cubic BaFeO3 [Pm-3m], at 3 GPa by HSE06 hybrid DFT (remark: without LO-TO splitting) => highest Γ-point phonon frequency 461 cm⁻¹
trigonal zinc mercury sulfide (ZnHgS2) [P3m1] by SevenNet-l3i5+D3(BJ) (machine-learned potential) (remark: without LO-TO splitting) => highest Γ-point phonon frequency 330 cm⁻¹
triclinic mercury gallium bromide (HgGaBr4) [P-1], at 3 GPa by PET-MAD-S 1.6+D3(BJ) (machine-learned potential) (remark: without LO-TO splitting) => highest Γ-point phonon frequency 300 cm⁻¹
zincblende ZnO, uniaxial strain ∥ [110]: -2.4%, transverse dimensions constant by CHGNet 0.3.0 (machine-learned potential) (remark: without LO-TO splitting) => highest Γ-point phonon frequency 359 cm⁻¹ [expt.: ZnO (P63mc): highest zone-centre phonon = 552 cm⁻¹ (the silent B1 mode, at 10 K, by inelastic neutron scattering, on a single crystal)]
Pt3Cd [P4/mmm] by DFT-LDA (remark: without LO-TO splitting) => highest Γ-point phonon frequency 191 cm⁻¹
orthorhombic calcium lead sulfide (CaPb4S5) [Immm] by DFT (PBEsol) (remark: without LO-TO splitting) => highest Γ-point phonon frequency 246 cm⁻¹
RbIn4I5 [I4/m], +2.25% biaxial strain in the (001) plane, other dimensions held by HSE06 hybrid DFT (remark: without LO-TO splitting) => highest Γ-point phonon frequency 97 cm⁻¹
rhombohedral lutetium bismuth telluride (Lu2BiTe) [R-3m] by DFT (PBEsol) (remark: without LO-TO splitting) => highest Γ-point phonon frequency 142 cm⁻¹
rhombohedral intermetallic Zn3Ga5 [R-3m] by MACE-MPA-0 (machine-learned potential) (remark: without LO-TO splitting) => highest Γ-point phonon frequency 182 cm⁻¹
WC-type NbN [P-6m2], at 2.5 GPa by PET-OMAD-S (machine-learned potential) (remark: without LO-TO splitting) => highest Γ-point phonon frequency 549 cm⁻¹
tetragonal calcium strontium zirconium oxide (Ca2SrZr2O7) [I4/mmm] by r2SCAN+D3(BJ) (remark: without LO-TO splitting) => highest Γ-point phonon frequency 758 cm⁻¹
TlMgBiBr6 [P312] by AM05 (remark: without LO-TO splitting) => highest Γ-point phonon frequency 252 cm⁻¹